Compound & Space group & System & experiment & Theory & Remark & Result \\
\hline
Sc$_2$TaNbO$_8$ & P1 & - & - & GGA-PBEsol & - & effective mass of electrons 1.39 m₀ \\
Al$_4$BAs$_5$ & Cm & Zn on the Al site (Zn$_\text{Al}$) (site 3 of 4), 1 in 12 & - & GGA-PBEsol & - & calculated HOMO-LUMO energy gap ΔE$_{HL}$ 0.000 eV \\
zinc-blende BP & F-43m & (110) surface, 14.4 Å film & - & WC & - & electron affinity χ 4.98 eV \\
Na3PS4 & - & (001) film, about 14 Å thick (on the ordered crystal's own axes), with O for the outermost S & - & HSE06@PBE & - & valence band maximum below the vacuum level 5.60 eV \\
MgZn$_5$O$_6$ & P3m1 & neutral missing Zn atom (v$_\text{Zn}$) (site 3 of 5), 36-atom cell, from the pure elements & - & revPBE & doubtful: it includes the strain energy of another functional's geometry & formation energy E$_f$ 5.17 eV \\
LuScO$_2$Br$_2$ & P4mm & Te on the Br site (Te$_\text{Br}$) (8-fold site), 1 in 8 & - & SevenNet-l3i5+D3(BJ) (machine-learned potential) & - & substitution energy 2.19 eV \\
TaPbS$_2$ & P6$_3$/mmc & neutral missing Pb atom (v$_\text{Pb}$), 32-atom cell & - & GGA-PBEsol & doubtful & D(E) averaged from about 0.4 eV below to about 0.4 eV above E$_F$ 0.375 states/eV per atom \\
CsGaS2-mC16 & C2/c & neutral Ga vacancy, 32-atom cell & - & GGA-PBE & - & mean outward relaxation of the nearest neighbours around the defect -0.121 angstrom; maximum displacement of a host atom from its unrelaxed position 0.889 angstrom \\
SnSi & Pmma & (100) surface, 6.4 Å film, hydrogen-capped & - & GGA-PBE & - & z$_{max}$ − z$_{min}$ of the non-H nuclei in the slab 4.461 angstrom; d$_{min}$ (non-H atoms only) 2.368 angstrom \\
TeCrO6 & Pm & sheet, 2 layers & - & PBE+D3(BJ) & doubtful & average nearest-neighbor distance 1.725 angstrom; thickness d from the bottommost to the topmost atom 9.152 angstrom; mean interlayer d-spacing 4.928 angstrom \\
InAsCrO6 & P312 & - & - & GGA-PBEsol & - & net spin moment 0.22 Bohr magnetons per atom \\
tetragonal WSi2 & I4/mmm & Ta substituting for W, under -3.6% of biaxial strain in the (001) plane, 1 in 9 & - & GGA-PBEsol & - & substitution energy -0.08 eV \\
Ge7C & P-43m & - & - & GGA-PBE & - & D(E) averaged from about 0.4 eV below to about 0.4 eV above E$_F$ 0.130 states/eV per atom; alloy formation energy referenced to the Fd$\bar{3}$m phases of carbon and germanium 304.0 meV per atom \\
CsCl-type MgTl & - & Sn on the Tl site (Sn$_\text{Tl}$), 25% Sn & - & PBE+D3 & - & D(E) averaged from about 0.4 eV below to about 0.4 eV above E$_F$ 0.427 states/eV per atom \\
fcc Ni & - & (001) facet, 5.3 Å film & - & WC & doubtful & total density of states (TDOS) at E$_F$ 1.710 states/eV per atom \\
Mg$_2$Zn$_3$O$_5$ & R$\bar{3}$m & La on the Mg site (La$_\text{Mg}$), 1 in 8 & - & r²SCAN & - & unit-cell edge length a 3.082 angstrom; c lattice constant 37.21 angstrom; mean distance between the dopant and its 6 nearest neighbours 2.313 angstrom; ΔV/V (per-atom volumes) 6.833 % \\
zircon-type YAsO$_4$ & - & (110) facet, 7.5 Å film & - & GGA-PBEsol & - & calculated VBM–CBM gap 3.47 eV \\
Ru$_2$Co$_3$Si$_5$ & P4/mmm & neutral Co antisite on the Si site (Co$_\text{Si}$) (site 3 of 3), 40-atom cell & - & GGA-PBEsol & - & D(E) averaged from about 0.4 eV below to about 0.4 eV above E$_F$ 0.582 states/eV per atom; spin polarization near E$_F$ -9.26 %; net magnetic moment of the simulation cell (spin only) 1.789 Bohr magnetons; largest local magnetic moment (spin contribution) 1.111 Bohr magnetons \\
c-BN & - & (110) facet, 7.7 Å film & bulk BN (zincblende, F-43m): band gap 6.4 eV (300 K, indirect) & PBE0@PBE & - & calculated VBM–CBM gap 4.60 eV \\
YNbO$_4$ & P2$_1$ & - & YNbO4 (M fergusonite (monoclinic), C2/c): highest zone-centre phonon 815 cm⁻¹ (powder, Raman-active modes only, Raman spectroscopy) & r²SCAN & without LO-TO splitting & highest optical phonon frequency at Γ 768 cm⁻¹ \\
GeSiO$_4$ & P2$_1$ & (100) facet, 4.4 Å film & - & RPBE & - & valence band maximum below the vacuum level 7.85 eV \\
HfZr & - & (11$\bar{2}$0) slab, about 8 Å thick, with Mg for the outermost Hf & - & r²SCAN & - & calculated VBM–CBM gap 0.00 eV \\
chalcopyrite LiAlTe$_2$ & - & - & a = 6.351, c = 11.691 Å & GGA-PBEsol & - & crystallographic density D$_x$ 4.050 g/cm3; average nearest-neighbor distance 2.654 angstrom; unit-cell edge length a 6.356 angstrom; c lattice constant 11.74 angstrom; mean nearest-neighbour (NN) distance of aluminum for a coordination number of 4 2.623 angstrom \\
BiSbTe$_3$ & - & neutral missing Te atom (v$_\text{Te}$) (next to 2 Bi and 1 Sb) in a sheet, 20-atom cell, from the pure elements & - & PET-OMat-S+D3(BJ) (machine-learned potential) & - & formation energy E$_f$ 1.36 eV \\